Calculated properties

Formula  Symmetry  System  observed  Functional  Remark  Result
pyrochlore cadmium pyrotantalate  -  -  band gap 3.35 eV  PBE0  -  electronic band gap at the PBE0 level 4.36 eV
tetragonal Nb3Cu  P4/nmm  -  -  r²SCAN  -  mass density 8.58 g cm⁻³; formation energy with respect to competing phases 33 meV per atom; E_coh 5.77 eV atom⁻¹; N(EF) 0.83 per eV per atom
triclinic K5NaLiAl3Ge2O12  P1  (1-10)-oriented surface  -  r²SCAN  may be polar  E_surf 0.94 J m-2
triclinic Li3InV2O8  P1  -  -  a learned potential, on a structure that the potential relaxed and DFT didn't  -  V_MLIP (MLIP-relaxed geometry, not DFT-relaxed) 13.18 A^3/atom; ΔEf with both energy and relaxation from an ML potential instead of DFT -2.326 eV atom⁻¹; MLIP energy above competing phases (MLIP-relaxed structure, no DFT relaxation) 61 meV per atom
tetragonal Nb4S  P4/nmm  -  -  r2SCAN+D4  -  mass density 7.65 g cm⁻³; formation energy with respect to competing phases 35 meV per atom; N(EF) 0.82 per eV per atom
orthorhombic GeSBrCl  Pna2_1  Ga_Ge  -  the study of a defect (r2SCAN+rVV10, against HSE06's band edges)  -  E_f(defect) at EF = (EV + EC)/2 for the most favorable chemical potentials 0.71 eV
4H hexagonal perovskite barium germanate  -  (11-20)-oriented surface  -  r²SCAN  -  E_surf 0.70 J m-2
hexagonal ScTi2GeN2  P6_3mc  (10-10)-oriented surface  -  RPBE  -  RPBE adsorption energy of H -0.35 eV
trigonal Ba13Au14As14  P-3  -  -  r²SCAN  -  volume per atom 28.1 A^3/atom
MoRe2As7  Cmce  -  -  r2SCAN+rVV10  -  bulk modulus B0 175 GPa
orthorhombic Cs4RbBiNbO3  Pca2_1  -  -  r2SCAN+rVV10  -  volume per atom 39.2 A^3/atom
tetragonal FeCoPt2  P4/mmm  -  -  r²SCAN  -  volume per atom 13.7 A^3/atom
zinc blende germanium carbide  -  -  -  HSE  -  calculated lowest direct bandgap 4.49 eV; calculated energy gap including spin-orbit interaction 2.37 eV
monoclinic W3MnIr4  P2/m  -  -  r²SCAN  -  modulus of rigidity (G) 157 GPa; E-modulus 404 GPa
chalcopyrite cadmium germanium arsenide  -  -  band gap 0.53 eV (chalcopyrite, 298 K), band gap 0.57 eV  HSE  -  calculated lowest direct bandgap 0.52 eV; calculated energy gap including spin-orbit interaction 0.46 eV
rhombohedral CoAl3O6  R3  -  -  r2SCAN+U  -  mass density 4.60 g cm⁻³; formation energy with respect to competing phases 23 meV per atom
Ag2S  Cmcm  (010) surface  -  r²SCAN  -  VBM depth below vacuum 6.13 eV
trigonal LiAgGeF6  P-31c  -  -  HSE  -  calculated energy gap 4.81 eV
Y2ThNi2  C2/m  species: H2  -  r²SCAN  -  exothermicity of the H2 uptake reaction 2.38 eV per molecule; relative mass taken up as H2 in the first step 0.38 %
monoclinic BaAgScSeS2  P2_1/m  -  -  r²SCAN  -  E_form -1.77 eV atom⁻¹
CsTaTeO6  Imma  -  -  r²SCAN  -  E_form -2.17 eV atom⁻¹
orthorhombic LiCa2CeSeS3  Pnma  -  -  r²SCAN  -  calculated energy gap 1.01 eV
monoclinic ordered Ga0.2Al0.8As0.6P0.4  P2_1  Ge_As  -  r2SCAN, against HSE06's band edges  -  energy of the defect's acceptor level (E_VBM = 0) 0.47 eV; trap depth of the deepest defect level, relative to the nearest band edge 0.47 eV; E_peak of the acceptor emission 1.77 eV; classical capture barrier 5.99 eV
cubic NaWO3  Im-3  -  -  r²SCAN  -  E_form -2.29 eV atom⁻¹
triclinic Zn2Ga2S5  P1  (001)-oriented surface  -  r²SCAN  -  E_surf 0.54 J m-2
tetragonal Sc2Hf5N8  I4/mmm  He_i  -  r²SCAN  in a cell of 15 atoms  binding energy Eb of one inserted He atom -0.74 eV; change in cell volume induced by one extra helium atom 1.6 Å3
tetragonal LiCuCdGeS4  I-4  -  -  r2SCAN's harmonic phonons, and in part a learned potential's expansion of a structure that it relaxed and DFT didn't  -  zero-point renormalization of the band gap (r2SCAN phonons) -142 meV; band-gap shift ΔEg at 300 K from the static-lattice value, using r2SCAN phonons -258 meV; rate of band-gap change with temperature around 300 K, using r2SCAN lattice dynamics -0.619 meV/K
Pb2Sc4HfO12  P1  -  -  r²SCAN  -  mass density 6.93 g cm⁻³; formation energy with respect to competing phases 28 meV per atom
tetragonal Pd5AgAu3In  P4/mmm  -  -  r²SCAN  -  modulus of rigidity (G) 34 GPa; E-modulus 96 GPa
Mn2Rh3Bi  P4/nmm  -  -  r²SCAN  -  mass density 11.11 g cm⁻³; formation energy with respect to competing phases 37 meV per atom; E_coh 4.49 eV atom⁻¹; N(EF) 0.26 per eV per atom
cubic Li3TeF  Pm-3m  -  -  HSE  -  calculated lowest direct bandgap 3.58 eV
CdBeTe2  I-42d  -  -  HSE  -  calculated energy gap 2.73 eV